DFT results

A two-dimensional (2D) nanosheet of ScCl3 (scandium trichloride) (R-3, rhombohedral) (3 layers thick) was studied in LDA, where its harmonic mean of the directional hole effective masses equals 4.121 m0.
Within r²SCAN, the (111) face of Cs2SeBr6 (cesium hexabromoselenate(IV)) (Fm-3m, cubic) (18.5 Å thick layer) is found to have an ionisation energy of 6.44 eV.
A neutral As-on-P antisite defect in ordered InP0.25As0.75 (P3m1, trigonal) (32-atom cell, μ_i = μ_i(pure element)) was studied in PBE+D3(BJ) (remark: doubtful: it includes the strain energy of another functional's geometry), where its E_form equals -0.09 eV.
Within AM05, the (010) face of LiBO2 (lithium metaborate) (P2_1/c, monoclinic) (4.4 Å thick layer) is found to have an ionisation energy of 7.55 eV.
TiPdSi2 (Pmn2_1, orthorhombic) was studied in PET-MAD-S 1.6 (machine-learned potential), where its cell volume per atom equals 14.3 Å^3/atom.
Pd2Co3NiO6 (C2/m, monoclinic) was studied in GGA-PBE, where its formation enthalpy equals -0.84 eV atom⁻¹.
Within HSE, a two-dimensional (2D) nanosheet of GeBiSbTe4 (R3m, rhombohedral) (1L nanosheet) (remark: doubtful: the step to a band edge, which was taken from another method's bands, may not hold here) is found to have an ionisation energy of 5.41 eV.
Within GGA-PBE, a Sb atom occupying a Si lattice site (5-fold site) in LaRhSi3 (I4mm, tetragonal) (1 of 15 replaced) (remark: doubtful: the average over energy may be far from the value at the Fermi level itself, and can even change the other way) is found to have a D(E) averaged from about 0.4 eV below to about 0.4 eV above E_F of 0.329 states/eV per atom.
Within GGA-PBE, the (100) face of NbWSi4 (C2/m, monoclinic) (16.1 Å thick layer) is found to have a surface energy σ of 2.08 J m⁻².
WCr2P3 (P-6m2, hexagonal) was studied in r²SCAN, where its cell volume per atom equals 12.9 Å^3/atom.
Within PET-OMat-S+D3(BJ) (machine-learned potential), a Ge atom occupying a Ga lattice site (site 1 of 4) in Ga4Te2SeS (P3m1, trigonal) (1 of 16 replaced) is found to have an energy of substitution of 1.28 eV.
Within r²SCAN, ScTa3Re2 (Imm2, orthorhombic) is found to have a formation enthalpy of -0.24 eV atom⁻¹.
A S atom occupying a N lattice site (3-fold site) in MgSiN2 (magnesium silicon nitride) (P3m1, trigonal) (1 of 18 replaced) was studied in r²SCAN+D3(BJ) (remark: doubtful: the moment doesn't fit the electron count, so bands are partly filled on this k-mesh), where its total spin magnetic moment of the cell equals 0.556 Bohr magnetons and its max. atomic spin moment m_s equals 0.020 Bohr magnetons.
Within GGA-PBE, the (001) face of Hf3C2N (Immm, orthorhombic) (9.7 Å thick layer) is found to have a D(E) averaged from about 0.2 eV below to about 0.2 eV above E_F of 0.401 states/eV per atom.
The (10-10) face of ZrTi2C3 (P-3m1, trigonal) (5.5 Å thick layer) was studied in GGA-PBE, where its calculated electronic band gap equals 0.00 eV.
A two-dimensional (2D) nanosheet of InScTe3 (Cm, monoclinic) (3 layers thick) was studied in r²SCAN (remark: doubtful), where its vacuum work function equals 4.78 eV.
In experiments on CsPbCl3 (Pm-3m), the volume is 35.22 Å³/atom (diffraction). cubic caesium lead chloride was studied in MACE-MPA-0 (machine-learned potential), where its cell volume per atom equals 38.1 Å^3/atom.
Within GGA-PBE, the (11-20) surface of TiCuAl3 (P3m1) (6.2 Å film) (remark: doubtful: it includes the strain energy of another functional's geometry) is found to have a surface energy σ of 1.28 J m⁻².
The (001) surface of Co2SbAsS2 (P21) (5.7 Å film) was studied in PW91, where its E_vac − E_CBM equals 4.48 eV.
MgP2O6 (magnesium metaphosphate) (C2/m, monoclinic) was studied in LDA, where its harmonic mean of the directional hole effective masses equals 1.927 m0, its VRH shear modulus G equals 52.46 GPa, its isotropic Young's modulus in the Voigt–Reuss–Hill (VRH) scheme equals 121.2 GPa, its frequency of the highest optical mode at Γ in the computed cell equals 1242 cm⁻¹, its isotropic Poisson ratio (VRH) equals 0.155 and its longitudinal sound velocity v_l (polycrystalline) equals 6.410 km s⁻¹.
BaPbAlTaO6 (F-43m, cubic) was studied in GGA-PBE, where its harmonic mean of the directional hole effective masses equals 0.882 m0.
In the lab, InSe (layered, R3m) shows an electron affinity of 4.45 eV (few layers). A sheet of monoclinic InSe (C2/m) (2 layers) was studied in r²SCAN, where its E_vac − E_CBM equals 3.80 eV.
Within BLYP, the (101) face of RuNi (P4/mmm, tetragonal) (10.6 Å thick layer) is found to have a D(E) averaged from about 0.2 eV below to about 0.2 eV above E_F of 1.516 states/eV per atom.
The (010) surface of MnP-type PtGe (Pnma) (5.6 Å film) was studied in GGA-PBE, where its vacuum work function equals 4.67 eV.
Within PET-MAD-S 1.6 (machine-learned potential), Si2GeC (P-4m2) is found to have a bulk modulus B_0 of 124 GPa.
Within GGA-PBEsol, Pt3Au (Pm-3m) (remark: doubtful) is found to have a ΔH_mix from the Fm-3m end members Pt and Au of 67.34 meV per atom.
K4Ta2Sb2O11N (Pm, monoclinic) (two widely spaced dopants) was studied in LDA, where its calculated largest gap near E_F equals 1.444 eV and its calculated energy separation between the highest filled and lowest empty states equals 0.000 eV.
Within r²SCAN, a neutral Au-on-Ge antisite defect (site 2 of 2) in K3AuGe4 (Pmmn, orthorhombic) (32-atom cell, μ_i = μ_i(pure element)) (remark: doubtful) is found to have an E_form of 1.50 eV.
Within r²SCAN, the neutral In vacancy (site 3 of 4) in In4GaAlN6 (P3m1, trigonal) (calculated in a cell of 36 atoms) is found to have a total spin magnetic moment of the cell of 3 Bohr magnetons and a max. atomic spin moment m_s of 0.519 Bohr magnetons.
The (110) face of MoB4 (molybdenum tetraboride) (Immm, orthorhombic) (7.6 Å thick layer) was studied in r²SCAN, where its surface energy σ equals 2.10 J m⁻².
The (100) face of TiSi (titanium monosilicide) (Cmmm, orthorhombic) (9.1 Å thick layer) was studied in GGA-PBE, where its nearest-neighbor distance averaged over all atoms equals 2.636 angstrom, its slab thickness between the outermost nuclei equals 7.372 angstrom and its minimum interatomic distance equals 2.610 angstrom.
The (010) face of TiMo (Cmme, orthorhombic) (4.5 Å thick layer) was studied in LDA, where its D(E) averaged from about 0.2 eV below to about 0.2 eV above E_F equals 1.723 states/eV per atom.